orthorhombic Ti2Au2AlGa3 (Fmmm) by DFT-PBEsol => average volume per atom 16 Å³/atom
cotunnite-type calcium hydride (Pnma) by N12 => average volume per atom 11 Å³/atom [measured: volume = 12.25 Å³/atom (150 K, diffraction)]
monoclinic ZrSnSSe3 (Pm) by rev-vdW-DF2 => average volume per atom 25 Å³/atom
monoclinic SrBiF5 (C2/c) by DFT-HSE06 => average volume per atom 15 Å³/atom
orthorhombic CsKS (Pnma) by optB88-vdW => average volume per atom 35 Å³/atom
orthorhombic Mn3FePdNi5 (Pmm2) by DFT-r2SCAN (remark: doubtful: it relaxed to a cell whose proportions differ from the given one's by over 8%) => average volume per atom 12 Å³/atom
monoclinic scandium(III) telluride (P21/m) by DFT-r2SCAN => average volume per atom 31 Å³/atom [measured: Sc2Te3 (Fddd): volume = 29.41 Å³/atom (298 K, diffraction)]
tetragonal Cs2AsF5 (I4mm) by DFT-r2SCAN => average volume per atom 23 Å³/atom
tetragonal NpOS (P4/nmm) by MACE-MPA-0 (machine-learned potential) => average volume per atom 16 Å³/atom [measured: volume = 16.08 Å³/atom (100 K, diffraction)]
cubic Ca3FeO4 (Pm-3m) by PET-OMat-S (machine-learned potential) => average volume per atom 13 Å³/atom
TiVWFe7Co2 (Cm) by PET-OMat-S (machine-learned potential) => average volume per atom 11 Å³/atom
monoclinic Sr2Ag2In (C2/c) by DFT-r2SCAN => average volume per atom 28 Å³/atom
orthorhombic Ba2SrAg12 (Fmmm) by MACE-MPA-0 (machine-learned potential) => average volume per atom 25 Å³/atom
monoclinic Y2Au2SiGe (Cm) by DFT (LDA) => average volume per atom 19 Å³/atom
Ca5Ga (P4/mmm) by DFT-PBEsol => average volume per atom 35 Å³/atom
rhombohedral AgCu (R-3m) by DFT-PBEsol => average volume per atom 14 Å³/atom